Computed values

Within RPBE, promethium iridium phosphide (PmIr2P2) [P4/nmm] (remark: −0.35 eV and −0.27 eV on other faces) is found to have a ΔE_H* − ΔE_N* (RPBE) of -0.821 eV.
The (10-11) surface of C40 TaSi2 [P6422] (slab: large) was studied in DFT-r2SCAN, where its r²SCAN ΔE_ads(F) equals -1.115 eV.
Within DFT-r2SCAN, Sr2Pt4SiAs2 [I-4m2] is found to have an E_form of -0.89 eV per atom.
holmium aluminum silicide (Ho2AlSi2) [Immm] was studied in DFT-r2SCAN (remark: 4f moments left out), where its net magnetization equals 0.00 μB per atom.
The (0001) surface of calcium gallium selenide (Ca2Ga2Se5) [P-3m1] was studied in r2SCAN+rVV10, where its surface energy γ equals 0.12 J/m².
A neutral titanium monovacancy in titanium platinum silicide (TiPtSi) [Pnma] was studied in DFT-r2SCAN, where its ΔM_tot per vacancy equals 0.00 μB.
intermetallic Ca2Pd2Al [C2/c] was studied in DFT (LDA), where its cell volume per atom equals 20.3 Å³/atom.
Within DFT-r2SCAN, the (331) surface of Fe2MoAl [Fm-3m] is found to have a surface energy γ of 2.51 J/m².
The (111) surface of Cu8Ga7BO16 [P1] was studied in DFT-r2SCAN (remark: may be polar), where its surface energy γ equals 0.73 J/m².
Within DFT-r2SCAN, rorisite (CaClF) [P4/nmm] is found to have a cell volume per atom of 17.1 Å³/atom. In experiments on it, the volume is 17.23 Å³/atom (diffraction).
HfZrC [C2/m] was studied in DFT-r2SCAN, where its net magnetization equals 0.00 μB per atom.
Within r2SCAN+U+rVV10, inverse trirutile Cr2WO6 is found to have a largest atomic magnetic moment of 2.39 μB, a magnetization of 0.00 T and an E(lowest non-FM order) − E(FM) of -11 meV per magnetic atom. Experiment gives Cr2WO6 (P42/mnm) an ordered moment of 2.14 μB (for Cr, 4.2 K).
BaGe2P2 [P42mc] was studied in evGW0, where its calculated band-gap energy equals 1.39 eV.
gold gallium antimonide (Au2Ga2Sb) [P63/mmc] was studied in DFT-r2SCAN, where its cell volume per atom equals 21.0 Å³/atom.
Sr4Al6O12Se [I-43m] was studied in DFT-HSE06, where its electronic contribution to the dielectric constant equals 2.67, its lowest zone-center optical phonon frequency equals 48 1/cm and its ω_max(Γ) with LO–TO splitting equals 935 1/cm.
The (102) surface of praseodymium copper silicide (Pr3CuSi2) [Pnma] was studied in DFT-r2SCAN, where its surface energy γ equals 1.03 J/m².